First-principles data

## La3CoAl2O9 (P4/mmm)
DFT-PBEsol results
computed electronic band gap: 0.0 eV

## Mo2Se3Te (P3m1), +1% biaxial strain in the (0001) plane
PBE+D3(BJ) results
strain perpendicular to the (0001) plane: -0.422 %

## ErGa₃ (Pm3̄m), at a pressure of 10 GPa
DFT-PBE results
net magnetic moment μ: 0.6 μB/atom

## Fe2PtNi (Pmmm)
DFT-PBE results
DOS near E_F (about ±0.2 eV): 0.643 states/eV per atom
mean magnitude of the group velocity on the Fermi surface: 4.095 10⁵ m/s
near-E_F spin polarization: -48.62 %
highest spin magnetic moment among all atomic sites: 2.774 μB

## rock-salt scandium monophosphide (Fm3̄m)
DFT-PBE results
V/N: 19 Å³/atom
expt.: volume = 18.74 Å³/atom (diffraction)

## BaSrZr₂O₆ (P4/mmm), -0.8% biaxial strain parallel to (110)
HSE06@PBE results
computed electronic band gap: 5.0 eV

## SnSi4Ge5 (Imm2)
DFT-r2SCAN results
a: 3.995 Å
length of lattice vector b: 19.99 Å
lattice parameter c: 5.655 Å
D_calc: 4.369 g/cc
mean nearest-neighbor separation: 2.417 Å
shortest Si–neighbor distance in the first coordination shell: 2.395 Å

## NbW₃S₂Se₆ (Cm), +1.6% biaxial strain parallel to (001)
DFT-PBE results
remark: doubtful: the average over energy may be far from the value at the Fermi level itself, and can even change the other way
DOS near E_F (about ±0.4 eV): 0.270 states/eV per atom